{"compound": "K2TiN2", "space_group": "#164", "method": "GAM", "elastic stiffness coefficient c33 [GPa]": 57.30, "elastic stiffness coefficient c44 [GPa]": 3.96, "Voigt-Reuss-Hill Poisson ratio ν_VRH": 0.315}
{"compound": "L10 NbIr", "system": "-2% uniaxial strain along [001]", "experiment": "unstrained NbIr (phase not stated): band gap 0 eV (a metal, no gap)", "method": "DFT-LDA", "theoretical band gap [eV]": 0.00}
{"compound": "Pb2SSe", "system": "two-dimensional crystal", "method": "DFT (PBEsol)", "a-axis length [angstrom]": 4.249, "unit cell dimension b [angstrom]": 4.257, "mean NN distance [angstrom]": 2.721, "vertical distance between the top and bottom atoms [angstrom]": 2.773, "d_min(S–first shell) [angstrom]": 2.668, "maximum first-shell bond length around sulfur [angstrom]": 3.078}
{"compound": "C3H12GaN", "space_group": "#160", "system": "at 6 GPa", "experiment": "C3H12GaN (R3m) at ambient pressure: volume 9.78 Å³/atom (150 K, diffraction)", "method": "r2SCAN+D3(BJ)", "cell volume per atom [A^3/atom]": 7.1}
{"compound": "CsBiSSe", "space_group": "#160", "system": "+0.8% biaxial strain in the (0001) plane", "method": "HSE06 hybrid DFT", "theoretical band gap [eV]": 1.66}
{"compound": "La2Rh4FeP3", "space_group": "#115", "method": "r2SCAN meta-GGA", "ΔEf [eV atom⁻¹]": -1.07}
{"compound": "Cu6TaVTe8", "space_group": "#115", "system": "+3% biaxial strain in the (110) plane", "method": "TASK", "theoretical band gap [eV]": 0.93}
{"compound": "Fe10AlGa5", "space_group": "#71", "method": "DFT (PBEsol)", "DOS within ~0.4 eV of EF [states/eV per atom]": 0.839, "near-EF spin polarization [%]": -53.87, "largest atomic spin magnetic moment [μB]": 2.099}
{"compound": "Fe3Ge2", "space_group": "#166", "system": "spins 120° order", "experiment": "Fe1.5Ge (alloy, Ni2In type, P63/mmc): saturation moment per atom 0.84 μB", "method": "r2SCAN meta-GGA", "magnetic moment [μ_B/atom]": 0.00}
{"compound": "Mg2HgZnS4", "space_group": "#160", "method": "DFT (PBEsol)", "remark": "without LO-TO splitting", "highest phonon wavenumber at q = 0 (without LO–TO splitting) [1/cm]": 382}
{"compound": "In2SiO5", "space_group": "Pnma", "system": "on the lattice of Y2SiO5", "method": "r2SCAN meta-GGA", "electron band mass [m₀]": 0.30}
{"compound": "SnAu2Cl8", "space_group": "#2", "method": "rev-vdW-DF2", "ΔEf [eV atom⁻¹]": -0.58}